| Compound | Symmetry | Case | Theory | Remark | Result | experiment |
|---|---|---|---|---|---|---|
| Co-Sn compound CoSn | P6<sub>3</sub>/mmc, #194 | (10-10) facet, 13.3 Å thick film | r²SCAN | - | calculated bandgap energy 0.00 eV | bulk CoSn (P6/mmm): band gap 0 eV (metallic, no gap) |
| Ti<sub>4</sub>CaSrBa<sub>2</sub>O<sub>12</sub> | I4mm, #107 | - | PBEsol | doubtful | hole effective mass (harmonic mean over directions) 1.386 mₑ | - |